Simulation summary

We ran GFN1-xTB (tight binding) on Al4SbP3 in P-43m, cubic and found that its K0 is 73 GPa.
When HfTiGe2Si2 in C2, monoclinic is calculated with DFT (r2SCAN), the atomic volume is 15.9 Å³/atom.
When In2AlP2Sb in Imm2 (+1.5% biaxial strain in the (100) plane, other dimensions held) is calculated with DFT-PBEsol (remark: without LO-TO splitting), the highest phonon wavenumber at q = 0 (without LO–TO splitting) is 358 cm^-1.
When W2Ti2Si3Ge in Pm, monoclinic is calculated with DFT-PBE, the atomic volume is 15.3 Å³/atom.
We ran DFT-PBE on Zn2STe in P3m1 (P3m1 order with 12% unlike pairs) and found that its E_rel (reference: P3m1 ordering, 25% unlike pairs) is -1.065 meV/atom.
We ran DFT-PBE on InGaAsSb in R3m, rhombohedral (+2.4% biaxial strain parallel to (0001)) (remark: without LO-TO splitting) and found that its highest phonon wavenumber at q = 0 (without LO–TO splitting) is 200 cm^-1.
We ran hybrid DFT (HSE06) on CdZnS2 in P-6m2, hexagonal and found that its theoretical electronic band gap is 0.80 eV.
When La2FeAlO6 in Pmmm, orthorhombic is calculated with vdW-DF-C09, the net spin moment is 0.25 μ_B/atom.
When NbWMo2S8 in P3m1, trigonal (-1% biaxial strain parallel to (0001)) is calculated with GFN1-xTB (tight binding), the mean density of states in a window of roughly ±0.4 eV centred on EF is 0.233 states/eV per atom, the E(ε) − E(0) is 1.940 meV/atom and the mean biaxial stress (tension positive) is -1.963 GPa.
When HfSi3O8 in C2, monoclinic (uniaxial strain ∥ [001]: +1.6%) is calculated with PET-OMAD-S (machine-learned potential), the atomic volume is 18.3 Å³/atom.
We ran PET-OMat-S (machine-learned potential) on SnGeO4 in Cmmm, orthorhombic (uniaxial strain ∥ [010]: +2.4%) and found that its minimum optical phonon frequency ω_min at the Γ point (imaginary modes negative) is 70.28 cm^-1.
When LiRuCd2 in Fm-3m, cubic is calculated with DFT (r2SCAN), the theoretical electronic band gap is 0.00 eV.
We ran DFT-PBE on Cd2PbSnS4 in Cmmm (on the lattice of Hg2PbSnS4) and found that its mean density of states in a window of roughly ±0.2 eV centred on EF is 0.168 states/eV per atom.
When GaAs (P63mc) is measured, a = 3.989, c = 6.564 Å (powder). When GaAs (zincblende, F-43m) is measured, the density is 5.316 g/cm³ (300 K). We ran DFT-PBE on wurtzite GaAs in P63mc and found that its ρ is 5.007 g/cm^3, its nearest-neighbor distance averaged over all atoms is 2.495 Å, its lattice parameter a is 4.067 Å, its unit cell dimension c is 6.699 Å and its min. NN distance for Ga is 2.495 Å.
We ran DFT-PBE on ZrTaSi4 in F222, orthorhombic (at the lattice parameters of TiTaSi4) and found that its mean density of states in a window of roughly ±0.2 eV centred on EF is 0.193 states/eV per atom.
We ran DFT-PBEsol on Mg3F2Br4 in I4/mmm, tetragonal (+2.4% (001) biaxial strain, out-of-plane dimension fixed) and found that its nearest-neighbor distance averaged over all atoms is 2.262 Å, its shortest F–X distance (X in the first shell) is 1.892 Å and its first-shell F bond distance (max.) is 1.892 Å.
We ran DFT-PBE on Al2InN3 in Cmc21, orthorhombic (+1.5% biaxial strain parallel to (001)) and found that its first-shell N bond distance (max.) is 1.929 Å and its lattice strain perpendicular to the (001) planes is -0.905 %.
When KLaZrTiO6 in F-43m, cubic is calculated with DFT-PBEsol, the average electron effective mass is 0.58 m0.
When CaY2SnS6 in P-6m2, hexagonal is calculated with PET-OMat-S (machine-learned potential), the minimum optical phonon frequency ω_min at the Γ point (imaginary modes negative) is -129.0 cm^-1.
We ran MACE-MPA-0 (machine-learned potential) on In2GaYN4 in Pm (at 1.5 GPa) and found that its atomic volume is 15.3 Å³/atom.
We ran PET-OMat-S (machine-learned potential) on Sn5C3 in P-43m, cubic and found that its heat of formation is 0.92 eV atom⁻¹.
When HgZn2In in F-43m, cubic is calculated with DFT (LDA), the mean density of states in a window of roughly ±0.2 eV centred on EF is 0.348 states/eV per atom and the avg. Fermi velocity vF is 16.31 10⁵ m/s.
When YTaAg3Ga3 in P-4m2, tetragonal is calculated with PET-OMAD-S (machine-learned potential), the heat of formation is -0.14 eV atom⁻¹.
When Ga3Al2As3Sb2 in R3m, rhombohedral is calculated with DFT-PBEsol, the atomic volume is 25.2 Å³/atom.
We ran HSE06@PBE on La2YNbO7 in Ama2, orthorhombic and found that its theoretical electronic band gap is 4.87 eV.
We ran DFT-PBEsol on B2 FeAl (uniaxial strain ∥ [001]: -2%) (remark: without LO-TO splitting) and found that its highest phonon wavenumber at q = 0 (without LO–TO splitting) is 365 cm^-1.
When NaLaZr2O6 in Cm, monoclinic is calculated with DFT-PBE (remark: doubtful: it includes the strain energy of another functional's geometry), the heat of formation is -3.21 eV atom⁻¹.
When WS2 in P63/mmc, hexagonal (uniaxial strain ∥ [11-20]: +2%) is calculated with GFN1-xTB (tight binding), the E(ε) − E(0) is 3.901 meV/atom and the σ (uniaxial, tension positive) is 3.589 GPa.
When FeSi-type CoSi is calculated with DFT-PBEsol, the minimum optical phonon frequency ω_min at the Γ point (imaginary modes negative) is 202.7 cm^-1.
When ZrTi3Si4 in Pm, monoclinic is calculated with DFT (LDA), the atomic volume is 15.0 Å³/atom.
When Co2AgAl in Fm-3m, cubic is calculated with DFT-PBE, the mean density of states in a window of roughly ±0.2 eV centred on EF is 1.362 states/eV per atom, the avg. Fermi velocity vF is 2.356 10⁵ m/s, the spin polarisation near the Fermi level is -60.42 % and the maximum local spin moment is 1.018 μ_B.
We ran HSE06@PBE on WMoTe4 in P-6m2, hexagonal ([1-100]–[0001] shear strain: +3.6%) and found that its theoretical electronic band gap is 1.11 eV.